[PBEsol] CuIn (space group P4/mmm), started as P4/mmm: lattice constant a = 3.026 Å, length of lattice vector c = 3.639 Å, ρ_calc = 8.890 g cm⁻³, average nearest-neighbor distance ⟨dNN⟩ = 2.809 Å, minimum nearest-neighbour distance for Cu = 2.809 Å
[PBE] Ba2SnTiO6 (space group No. 225): lattice constant a = 8.192 Å, ρ_calc = 6.490 g cm⁻³, average nearest-neighbor distance ⟨dNN⟩ = 2.186 Å
[PBE+D3(BJ)] PbSi4C7 (space group No. 174), -1.5% [1-100] uniaxial strain: lattice constant a = 5.290 Å, length of lattice vector c = 6.552 Å, ρ_calc = 4.179 g cm⁻³, average nearest-neighbor distance ⟨dNN⟩ = 1.689 Å, shortest C–neighbor distance in the first coordination shell = 1.429 Å, maximum distance from C to its first-shell neighbors = 1.794 Å
[PBEsol] hexagonal Ti3Sn: lattice constant a = 5.835 Å, length of lattice vector c = 4.699 Å, ρ_calc = 6.288 g cm⁻³, average nearest-neighbor distance ⟨dNN⟩ = 2.880 Å, shortest Ti–neighbor distance in the first coordination shell = 2.871 Å, maximum distance from Ti to its first-shell neighbors = 2.964 Å [measured: a = 5.92, c = 4.76 Å (D0_19), density = 6 g/cm³]
[PBEsol] CsBrF6 (space group R-3), -2.25% uniaxial strain along [0001]: lattice constant a = 8.002 Å, length of lattice vector c = 7.812 Å, ρ_calc = 3.758 g cm⁻³, average nearest-neighbor distance ⟨dNN⟩ = 2.039 Å, shortest Cs–neighbor distance in the first coordination shell = 3.149 Å, maximum distance from Cs to its first-shell neighbors = 3.191 Å [measured: unstrained CsBrF6 (R-3): a = 7.799, c = 7.963 Å (diffraction)]
[PBE+U] Fe6NiO8 (space group P-1): lattice constant a = 6.028 Å, b-axis lattice constant = 6.046 Å, length of lattice vector c = 6.047 Å
[PBEsol] Hf3ScTi4Si8 (space group No. 6): lattice constant a = 6.717 Å, b-axis lattice constant = 3.669 Å, length of lattice vector c = 10.19 Å, ρ_calc = 6.589 g cm⁻³, average nearest-neighbor distance ⟨dNN⟩ = 2.512 Å, lattice parameter β (conventional cell) = 90.14 deg
[PBE] HfNiSi2 (space group No. 31): lattice constant a = 3.872 Å, b-axis lattice constant = 5.703 Å, length of lattice vector c = 5.179 Å, ρ_calc = 8.519 g cm⁻³, average nearest-neighbor distance ⟨dNN⟩ = 2.465 Å